According to GGA-PBEsol, intermetallic NiCu2 [No. 225] has a cell volume per atom of 13.0 Å³/atom. At the GGA-PBEsol level, the hafnium tungsten titanium silicide HfWTi2Si4 [No. 6] ([100] axis strained uniaxially by +1.6%) shows a cell parameter a of 5.078 Å, a b of 3.685 Å, a c of 6.427 Å, a volumetric mass density of 7.877 g/cc, an average nearest-neighbor distance of 2.492 Å and a shortest Si–neighbor distance in the first coordination shell of 2.403 Å. At the PBE+D3(BJ) level, HfVS4 [P-3m1] (-2% biaxial strain in the (0001) plane) shows a magnetization M of 0.16 μ_B/atom. At the WC level, CoNiAl [P3m1] shows a magnetization M of 0.39 μ_B/atom. According to SCAN, the strontium aluminum silicide SrAl2Si2 [No. 164] has a cell volume per atom of 22.5 Å³/atom. As measured, unstrained Na2GeO3 (Cmc21) has a volume of 13.83 Å³/atom (diffraction). At the SevenNet-l3i5 (machine-learned potential) level, Na2GeO3 [Cmc21] (+1.5% biaxial strain in the (001) plane) shows a cell volume per atom of 14.7 Å³/atom. According to HSE06@PBE, Zr2GeSiO8 [No. 82] ([100] axis strained uniaxially by -3%) has a calculated band gap of 6.23 eV. Experiment gives unstrained GeO2 (P42/mnm) a static permittivity of 14.5 (single crystal, in the basal plane, infrared reflectance). At the GGA-PBEsol level, argutite (GeO2) ([001] axis strained uniaxially by +1.5%) shows a static relative permittivity of 14.0. At the SCAN level, the titanium niobium nitride TiNbN2 [No. 123] shows an electronic density of states near the Fermi level (within about 0.2 eV) of 0.419 states/eV per atom and a ⟨vF⟩ of 8.609 10⁵ m/s. At the GGA-PBEsol level, intermetallic TiTa [No. 65] (+1% (010) biaxial strain) shows a cell volume per atom of 17.2 Å³/atom. According to GGA-PBE, HfCo2GeSi4 [Pm] has an average distance from the Ge site to its 13 nearest neighbors of 2.977 Å. According to GGA-PBE, the hafnium zirconium nitride Hf5Zr2N7 [No. 12] (-1% (010) biaxial strain) has a cell parameter a of 13.91 Å, a b of 3.245 Å, a c of 7.819 Å, a volumetric mass density of 11.90 g/cc, an average nearest-neighbor distance of 2.246 Å and a shortest Hf–neighbor distance in the first coordination shell of 2.229 Å. When unstrained GaAs (zincblende, F-43m) is measured, the band gap is 1.4 eV. According to GGA-PBE, zinc-blende GaAs [F-43m] (-0.8% biaxial strain in the (001) plane) has a calculated band gap of 0.19 eV. According to GGA-PBEsol, the nickel antimonide Ni3Sb [No. 194] (+1.5% (0001) biaxial strain) has a cell parameter a of 5.300 Å, a c of 4.152 Å, a volumetric mass density of 9.794 g/cc, an average nearest-neighbor distance of 2.566 Å, a shortest Ni–neighbor distance in the first coordination shell of 2.552 Å and a largest Ni–ligand distance in the first coordination shell of 2.728 Å. At the GGA-PBEsol level, Al6PAs2Sb3 [No. 156] shows a directionally averaged hole effective mass (harmonic mean) of 0.253 m_e. At the LAK level, Cd2STe [R3m] shows a calculated band gap of 0.60 eV. According to GGA-PBEsol, intermetallic PtFe3 [No. 123] has a volumetric mass density of 12.16 g/cc, an average nearest-neighbor distance of 2.483 Å, a cell parameter a of 2.876 Å, a c of 5.985 Å and an average distance from the Pt site to its 8 nearest neighbors of 2.618 Å. At the PET-OMAD-S (machine-learned potential) level, the gallium aluminum arsenide Ga5AlAs6 [No. 156] ((0001) biaxial strain, ε∥ = +2.4%, ε⊥ = 0) shows an E(ε) − E(0) of 12.37 meV per atom and a direction-averaged in-plane stress σip (positive for tension) of 3.426 GPa. At the GFN1-xTB (tight binding) level, GaB3P4 [P-43m] shows a cell volume per atom of 14.6 Å³/atom. According to PET-OMat-S (machine-learned potential), the strontium cobalt tungsten sulfide Sr2CoWS6 [No. 225] has a cell volume per atom of 21.0 Å³/atom. In the lab, CO2 (Pa-3) at ambient pressure shows a volume of 14.82 Å³/atom (150 K, diffraction). According to MACE-MPA-0+D3(BJ) (machine-learned potential), CO2 [No. 180] (3 GPa) has a cell volume per atom of 8.4 Å³/atom. According to DFT-LDA, the nickel indium titanium oxide NiIn2TiO6 [No. 187] has a volumetric mass density of 6.435 g/cc, an average nearest-neighbor distance of 1.937 Å, a cell parameter a of 3.333 Å, a c of 11.59 Å and an average distance from the Ni site to its 5 nearest neighbors of 1.891 Å. According to PET-OMat-S (machine-learned potential), Ru4Ge3C [No. 146] has an E_f of 0.05 eV/atom. According to GGA-PBEsol, the magnesium lanthanum lutetium oxide MgLaLuO4 [No. 107] has a cell volume per atom of 12.4 Å³/atom.